Calculated properties

| crystal | symmetry | system | functional | remark | result | experiment |
|---|---|---|---|---|---|---|
| LuBiO3 | P3m1, No. 156 | - | MACE-MPA-0 (machine-learned potential) | - | c44 53.64 GPa; νH 0.430; longitudinal acoustic velocity (polycrystalline average) 4.117 km s⁻¹; polycrystalline shear wave velocity 1.444 km s⁻¹; elastic-constant Debye temperature TD 202.1 K | - |
| Ga2PSb | R3m | - | r2SCAN+D3(BJ) | - | density of states N(E) averaged over approximately EF ± 0.2 eV 0.020 states/eV per atom | - |
| SnNb3 | Pm-3m, No. 221 | - | PET-OMAD-S (machine-learned potential) | - | formation enthalpy -0.10 eV per atom | NbSn0.3333 (alloy, Pm-3n): formation enthalpy -21.59 kJ/mol (298 K, Knudsen effusion mass spectrometry at high temperature) |
| LaH2F | P4/mmm, No. 123 | - | PET-MAD-S 1.6 (machine-learned potential) | - | formation enthalpy -1.63 eV per atom | - |
| SnMoS2Se2 | P-6m2 | +3% biaxial strain in the (0001) plane | LDA | without LO-TO splitting | highest optical phonon frequency at Γ 347 cm^-1 | - |
| BiTe | Fm-3m, No. 225 | under biaxial strain of +1% in the (110) plane | LDA | without LO-TO splitting | highest optical phonon frequency at Γ 108 cm^-1 | BiTe (P-3m1): highest zone-centre phonon 128 cm⁻¹ (film, Raman at room temperature) |
| ordered HgTe0.5S0.5 | P4/mmm, No. 123 | - | PBE | - | formation enthalpy 0.00 eV per atom | - |
| YCuS2 | I-42d, No. 122 | lattice parameters set to CuInS2 values | rSCAN | - | theoretical minimum direct band gap 1.633 eV | - |